1. TiCuSb in I4/mmm, neutral Cu vacancy, 30-atom cell: DFT (PBEsol) density of states within about 0.4 eV of the Fermi level 0.616 states/eV per atom
2. Zr2N2O in C2/m, no. 12, (010)-oriented surface, 8.5 Å thick layer: DFT (PBEsol) theoretical smallest direct gap 1.262 eV
3. Cs2PdH4 in P42/mnm, neutral H interstitial, 28-atom cell, from the pure elements: DFT (LDA) (remark: doubtful: it includes the strain energy of another functional's geometry) formation energy 0.54 eV
4. Ba5LaO6 in C2/m: DFT (PBEsol) density of states within about 0.4 eV of the Fermi level 0.190 states/eV per atom
5. CoMoVTi in F-43m, no. 216, (110)-oriented surface, 6.3 Å thick layer: hybrid DFT (HSE06) density of states within about 0.2 eV of the Fermi level 0.617 states/eV per atom
6. SnMoTe4 in P-6m2: vdW-DF3-opt2 (remark: doubtful) density of states within about 0.4 eV of the Fermi level 0.401 states/eV per atom
7. MgTe in Fm-3m: MS1 volume 26.3 Å³/atom; vs expt.: MgTe (P63mc): volume 33.00 Å³/atom (diffraction)
8. Ta4Cr3C7 in R3: optB86b-vdW density of states within about 0.4 eV of the Fermi level 0.479 states/eV per atom, spin polarisation near the Fermi level 29.77 %, largest spin moment on one atom 2.061 μB